Simulation summary

r²SCAN run on CsMn2P2 (I4/mmm) finished: density of states within about 0.2 eV of the Fermi level = 0.589 states/eV per atom, spin polarisation near the Fermi level = -18.06 %, largest spin moment on one atom = 2.259 μB [experiment: ordered moment 2.94 μB (for Mn, at 3.5 K, by neutron diffraction, on a powder)]
r²SCAN run on LaTi2SbO6 (Cm) finished: density of states within about 0.2 eV of the Fermi level = 0.109 states/eV per atom
GGA-PBEsol run on InGaNSb (Pmm2) finished: density of states within about 0.2 eV of the Fermi level = 0.282 states/eV per atom, mean Fermi velocity = 7.526 10⁵ m/s
GGA-PBE run on Ag2I3 (R-3c), at 8 GPa finished: density of states within about 0.2 eV of the Fermi level = 0.796 states/eV per atom